| crystal | symmetry | case | functional | remark | result | observed |
|---|---|---|---|---|---|---|
| Ti2In | Cmcm, no. 63 | -2.25% equibiaxial strain in (001), other strain components zero | r2SCAN meta-GGA | - | average nearest-neighbor distance 2.753 Å; shortest bond length from In to its first coordination sphere 2.818 Å; maximum first-shell In–neighbour separation r_max 3.082 Å | - |
| Al6CuNi5 | Immm, no. 71 | - | BEEF-vdW | - | average DOS within approximately ±0.4 eV of the Fermi level 0.435 states/eV per atom; formation energy referenced to the P6/mmm phases of AlCu and AlNi -3.778 meV per atom | - |
| PtAl6Si2 | P-62m, no. 189 | - | MS-B86bl | - | E_form -0.28 eV/atom | - |
| Li2LuBiTe4 | P2/m, no. 10 | - | HSE06 hybrid DFT | without LO-TO splitting | highest optical phonon frequency at Γ 200 cm-1 | - |
| Na2MgSiTe4 | I-42m | - | HSE06 hybrid DFT | - | frequency of the lowest Γ-point optical mode (negative values denote imaginary frequencies) 52.80 cm-1 | - |
| LaRu2GeP | I4mm, no. 107 | - | mBEEF | - | E_form -0.95 eV/atom | - |
| V3Cr2W7 | Immm, no. 71 | +3.6% isotropic strain within the (100) plane | HSE12s | - | theoretical band gap 0.00 eV | - |
| hexagonal FeGe | P6/mmm | +1.5% biaxial strain in the (10-10) plane | HISS | - | V/N 16.1 Å³ per atom | unstrained FeGe (P213): volume = 12.89 Å³/atom (diffraction) |
| Cd5HgSe6 | P3m1, no. 156 | - | DFT-LDA | doubtful: the gap is so narrow that the bands may be crossed or inverted | theoretical band gap 0.04 eV | - |
| KScMnCl6 | P312, no. 149 | - | r2SCAN meta-GGA | - | E_form -2.17 eV/atom | - |
| Ca3Ti2O7 | I4/mmm | - | RS-DDH | - | theoretical minimum direct energy gap 4.250 eV | Ca3Ti2O7 (Cmc21): band gap = 3.94 eV (single crystal, 300 K, optical absorption) |
| NbMnRuIr | F-43m | +1% biaxial strain in the (111) plane | HSE12s | - | average DOS within approximately ±0.2 eV of the Fermi level 0.108 states/eV per atom; spin polarization ratio near the Fermi energy 2.06 %; largest atomic spin magnetic moment 4.423 μ_B; strain energy 4.293 meV per atom; average in-plane stress (σxx + σyy)/2 (tensile > 0) 4.549 GPa | - |
| ordered Hf0.5Ti0.5GeO4 | I-4, no. 82 | cell parameters taken from HfZrGe2O8 | AM05 | - | theoretical band gap 2.58 eV | - |
| YCo4Sn | Cmmm, no. 65 | - | r2SCAN meta-GGA | - | E_form -0.18 eV/atom | - |
| ZrTaSi | Imma | - | r2SCAN meta-GGA | - | average DOS within approximately ±0.2 eV of the Fermi level 0.654 states/eV per atom; direction-averaged ωp 4.091 eV; direction-averaged resistivity scaling figure of merit (ρ0λ) 13.43 10⁻¹⁶ Ω m² | - |
| Sn2Si3C3 | Pm, no. 6 | +1% isotropic strain within the (100) plane | DFT (PBEsol) | without LO-TO splitting | highest optical phonon frequency at Γ 1021 cm-1 | - |
| Sr5MgSe4S2 | C2/m | - | PBEsol+D3(BJ) | - | theoretical band gap 2.29 eV | - |
| YScIn2N4 | P2/m, no. 10 | - | r2SCAN meta-GGA | - | frequency of the lowest Γ-point optical mode (negative values denote imaginary frequencies) 112.1 cm-1; directionally averaged lattice thermal conductivity κL at 300 K 8.454 W m-1 K-1; isotopically pure lattice thermal conductivity κ_pure at 300 K, averaged over x, y and z 8.457 W m-1 K-1 | - |
| ScSbSe3 | P21/m, no. 11 | under uniaxial strain of -2% in the [100] direction | rVV10 | without LO-TO splitting | highest optical phonon frequency at Γ 247 cm-1 | - |
| Cs2SnF6 | P-3m1, no. 164 | - | optB88-vdW | - | theoretical band gap 5.37 eV | - |
| Ca2MnO2Cl2 | I4/mmm | - | LDA+U | - | net magnetic moment μ 0.71 μ_B/atom | - |
| ordered Ba0.5Ca0.5InN | Imma, no. 74 | - | WC | - | average DOS within approximately ±0.4 eV of the Fermi level 0.203 states/eV per atom | - |
| Ba3Sc2Cu2O5S2 | I4/mmm, no. 139 | under uniaxial strain of -0.75% in the [001] direction | MACE-MPA-0 (machine-learned potential) | - | V/N 17.0 Å³ per atom | - |
| LaY2NC2 | P-3m1, no. 164 | -2% isotropic strain within the (0001) plane | AM05 | - | average DOS within approximately ±0.2 eV of the Fermi level 1.083 states/eV per atom; strain energy 9.770 meV per atom; average in-plane stress (σxx + σyy)/2 (tensile > 0) -4.959 GPa | - |
| ordered Zn0.5Cd0.25Hg0.25S0.75Se0.25 | Pm, no. 6 | - | HSE06 hybrid DFT | - | a-axis lattice constant 6.648 Å; lattice constant b 4.012 Å; cell parameter along the c axis 7.042 Å; mass density 5.473 g/cm^3; average nearest-neighbor distance 2.423 Å; angle β between the conventional lattice vectors a and c 90.28 deg | - |
| Cu2ZnSiSSe3 | Cm, no. 8 | +1.6% equibiaxial strain in (001), other strain components zero | DFT (PBEsol) | without LO-TO splitting | highest optical phonon frequency at Γ 429 cm-1 | - |
| ordered Na0.5Li0.5VS2 | P-3m1, no. 164 | cell parameters taken from NaLiTa2S4 | HSE06 hybrid DFT | - | average nearest-neighbor distance 2.495 Å; average distance from the V site to its 6 nearest neighbors 2.409 Å | - |
| AgAlSe2 | P-4m2, no. 115 | - | PBEsol+D3(BJ) | - | V/N 23.4 Å³ per atom | AgAlSe2 (I-42d): volume = 23.83 Å³/atom (diffraction) |
| Ra2ZnSeO6 | Fm-3m | on the lattice of Ra2ZnTeO6 | DFT (PBEsol) | doubtful: two programs disagree under PBEsol | frequency of the lowest Γ-point optical mode (negative values denote imaginary frequencies) -49.76 cm-1 | - |
| La2SSeH2 | P-3m1, no. 164 | - | DFT (PBEsol) | - | E_form -1.62 eV/atom | - |
| SrS | R3m, no. 160 | - | PET-MAD-S 1.6 (machine-learned potential) | - | V/N 27.7 Å³ per atom | SrS (Fm-3m): volume = 27.14 Å³/atom (diffraction) |
| LaSc2LuO6 | P3m1, no. 156 | cell parameters taken from LaY2LuO6 | r2SCAN meta-GGA | - | average nearest-neighbor distance 2.192 Å; d_avg (Sc site to first-shell neighbours) 2.289 Å | - |